Calculated properties

According to PBEsol, orthorhombic Li2 O4 Te1 in Cmcm has a formation energy of -1.5 eV per atom. At the PET-OMAD-S (machine-learned potential) level, trigonal Al1 B2 N3 in P3m1 shows a formation energy of -1.1 eV per atom. At the r2SCAN level, orthorhombic magnesium scandium hafnium oxide MgSc2HfO6 in Imm2 shows a formation energy of -3.5 eV per atom. Experiment gives Cu1 S2 Sb1 (Pnma) a formation enthalpy of -126.9 kJ/mol (powder, 298 K, EMF with a Cu+ solid electrolyte). At the PET-OMAD-S (machine-learned potential) level, rhombohedral Cu1 S2 Sb1 in R-3m shows a formation energy of -0.2 eV per atom. At the r2SCAN+D3(BJ) level, PbSnAs2 in R3m shows a formation energy of 0.0 eV per atom. At the LDA level, cubic scandium yttrium nitride Sc3YN in Pm-3m shows a formation energy of -0.7 eV per atom. According to SevenNet-0 (machine-learned potential), L12-ordered NiPd3 has a formation energy of 0.0 eV per atom. According to PBE, cubic copper platinum antimonide CuPtSb in F-43m has a formation energy of -0.2 eV per atom. At the LDA level, monoclinic aluminum oxide Al4O3 in P21/m (remark: doubtful: it includes the strain energy of another functional's geometry) shows a formation energy of -2.1 eV per atom. At the PBEsol level, Hg2TeS in P4/mmm shows a formation energy of 0.0 eV per atom. At the PET-OMAD-S (machine-learned potential) level, orthorhombic Al1 Ga1 N1 Sb1 in Pmm2 shows a formation energy of -0.2 eV per atom. At the LDA level, rhombohedral C3 Ge1 Pb4 in R3m shows a formation energy of 1.2 eV per atom. According to PBEsol, rhombohedral thallium gallium telluride TlGaTe2 in R-3m has a formation energy of -0.2 eV per atom. At the SevenNet-0+D3(BJ) (machine-learned potential) level, SrZnSbF in P4/nmm shows a formation energy of -1.8 eV per atom. At the PBEsol level, orthorhombic palladium arsenide PdAs in Cmc21 shows a formation energy of -0.3 eV per atom. At the MACE-MPA-0+D3(BJ) (machine-learned potential) level, tetragonal sodium lanthanum zirconium oxide NaLaZr2O6 in P4/mmm shows a formation energy of -3.3 eV per atom. At the PBEsol level, Nb2VN3 in P-6m2 shows a formation energy of -1.3 eV per atom. According to LAK, HfTi3Si3Ge in Pm (remark: doubtful: it includes the strain energy of another functional's geometry) has a formation energy of -0.7 eV per atom. According to PET-OMAD-S (machine-learned potential), Hg3Bi2 in Pn-3m has a formation energy of 0.2 eV per atom. At the SCAN level, cubic lead hafnium tin oxide Pb2HfSnO6 in Fm-3m shows a formation energy of -2.2 eV per atom. According to PBE+D3(BJ), hexagonal Hf1 Re1 S2 Se2 in P-6m2 has a formation energy of -0.7 eV per atom. At the PBE level, monoclinic copper vanadium oxide Cu2V4O11 in C2/m shows a formation energy of -1.9 eV per atom. According to PET-OMat-S (machine-learned potential), orthorhombic platinum cobalt silicide PtCo5Si3 in Amm2 has a formation energy of -0.4 eV per atom. According to PBEsol, LaScHf2O7 in C2/c (C2 order with 33% unlike pairs) has a formation energy of -3.5 eV per atom. At the PBEsol level, orthorhombic tantalum niobium oxide TaNbO4 in Cmmm shows a formation energy of -2.6 eV per atom. According to WC, cubic cesium potassium silver fluoride Cs2KAgF6 in Fm-3m has a formation energy of -2.1 eV per atom. In experiments on Pd2Si (P-62m), the formation enthalpy is -240.2 kJ/mol. According to rev-vdW-DF2, hexagonal palladium silicide Pd2Si in P63/mmc has a formation energy of -0.5 eV per atom. At the PBE+D3(BJ) level, tetragonal cadmium mercury iodide CdHg3I8 in P-42m shows a formation energy of -0.6 eV per atom. At the SCAN level, Cr3Si-type Nb3Si (remark: doubtful: it includes the strain energy of another functional's geometry) shows a formation energy of -0.4 eV per atom. According to r2SCAN, rhombohedral C1 N1 Ta1 V1 in R3m (remark: doubtful: it includes the strain energy of another functional's geometry) has a formation energy of -0.9 eV per atom. At the vdW-DF-cx level, monoclinic Mo3 S4 Se4 W1 in Pm (remark: doubtful: it includes the strain energy of another functional's geometry) shows a formation energy of -0.9 eV per atom. According to PBE, tetragonal titanium niobium silicide TiNbSi4 in I4/mmm has a formation energy of -0.1 eV per atom.